How well do first-principles methods describe ThCr2Si2-type ErFe2Ge2 (I4/mmm)?

Lattice constant c: calculated: PBEsol 10.07 Å | experiment: 10.414 Å (ThCr2Si2 type, powder, X-ray diffraction)
Lattice constant a: calculated: PBEsol 3.917 Å | experiment: 3.941 Å (ThCr2Si2 type, powder, X-ray diffraction)
Band gap: calculated: HSE06 0.00 eV; r2SCAN 0.00 eV; PBEsol 0.00 eV | experiment: 0 eV (metallic, no gap)